Simulation summary

B1 Cl1 (P4_2/nmc, no. 137), 1.5 GPa; rVV10; volume: 19.1 Å³ per atom [experiment: B1 Cl1 (P42/nmc) at ambient pressure: volume 22.29 Å³/atom (diffraction)]
Ba2IrZnO6 (Fm-3m), +1% biaxial strain in the (001) plane; PBEsol (remark: not the ground state); volume: 13.1 Å³ per atom
Au1 Cu2 P1 Se4 (I-42m, no. 121); PBEsol+D4; volume: 20.7 Å³ per atom
Be4 Br6 Cl1 I1 (P1, no. 1); r2SCAN+D3(BJ); volume: 27.5 Å³ per atom
Cu1 Pt4 (I4/m, no. 87), +1.6% (001) biaxial strain; MEAM (force field); volume: 14.6 Å³ per atom
C1 N1 Ta1 V3 (Imm2, no. 44); r2SCAN; volume: 11.8 Å³ per atom
Ag5 Pd1 (Cmmm, no. 65); PBEsol; volume: 16.2 Å³ per atom
KCuF2 (I-42d); PBEsol+D3(BJ) (remark: doubtful: it relaxed to a cell whose proportions differ from the given one's by over 8%); volume: 14.4 Å³ per atom
Ag4 Cl2 Cu1 N1 (Immm, no. 71); PET-OMat-S (machine-learned potential); volume: 20.4 Å³ per atom
corundum V2O3, -2% (11-20) biaxial strain; PET-OMat-S (machine-learned potential) (remark: doubtful: it relaxed to a cell whose proportions differ from the given one's by over 8%); volume: 10.5 Å³ per atom [experiment: unstrained V2O3 (R-3c): volume 9.88 Å³/atom (diffraction)]
1T-HfSe2 (P-3m1); r2SCAN+D3(BJ); volume: 25.1 Å³ per atom
Ge3 Se4 Sn1 (P3m1, no. 156); BEEF-vdW (remark: doubtful: it relaxed to a cell whose proportions differ from the given one's by over 8%); volume: 30.1 Å³ per atom
Rb2AgAuSe2 (P-6m2); mBEEF; volume: 30.3 Å³ per atom
Mg1 O2 Zn1 (P-4m2, no. 115), -1.5% (001) biaxial strain; r2SCAN; volume: 11.7 Å³ per atom
C1 N2 Si1 (Pmn2_1, no. 31), +1% (001) biaxial strain; optB88-vdW; volume: 9.2 Å³ per atom
Ag1 Hf1 Ti1 (P4/nmm, no. 129); r2SCAN; volume: 18.7 Å³ per atom
Cd1 Hg2 Mg1 Te4 (P3m1, no. 156); r2SCAN; volume: 35.0 Å³ per atom
Cd1 Hf1 In2 O6 (R3, no. 146); r2SCAN; volume: 12.9 Å³ per atom
Ag1 In1 Ni2 (P4/mmm, no. 123); SevenNet-l3i5 (machine-learned potential); volume: 15.0 Å³ per atom
PdAs2 (C2/c); PET-MAD-S 1.6 (machine-learned potential); volume: 20.1 Å³ per atom [experiment: PdAs2 (Pa-3): volume 17.81 Å³/atom (diffraction)]
Co2 Pd1 Pt5 (I4/mmm, no. 139), +1.2% uniaxial deformation along [001]; r2SCAN; volume: 14.5 Å³ per atom
chalcopyrite CuAlTe2, 1 GPa; PET-OMAD-S (machine-learned potential); volume: 26.5 Å³ per atom
Al2 Mg1 Se4 (I-4, no. 82); PBEsol; volume: 25.0 Å³ per atom
Ni1 Si2 (Cmce, no. 64); r2SCAN+SOC; volume: 12.6 Å³ per atom [experiment: Ni1 Si2 (Fm-3m): volume 13.17 Å³/atom (diffraction)]
C1 Ti4 (Pm-3m, no. 221); PET-MAD-S 1.6 (machine-learned potential); volume: 15.0 Å³ per atom
Sc3AlC (Cmmm); MACE-MPA-0 (machine-learned potential); volume: 18.2 Å³ per atom
Cs2 F6 Li1 W1 (Fm-3m, no. 225); r2SCAN+D3(BJ)+SOC; volume: 15.8 Å³ per atom
ScTiAl6 (P4/mmm); r2SCAN; volume: 16.3 Å³ per atom
BaIn2Ga2 (I4/mmm), at 4 GPa; PET-OMat-S (machine-learned potential); volume: 24.8 Å³ per atom
TiSnSSe3 (Cm); optB88-vdW; volume: 24.3 Å³ per atom
Fe5 Hf1 (F-43m, no. 216), 5 GPa; HSE06; volume: 13.4 Å³ per atom
Pb7 S2 Se2 Te3 (R-3m, no. 166); PBEsol; volume: 29.6 Å³ per atom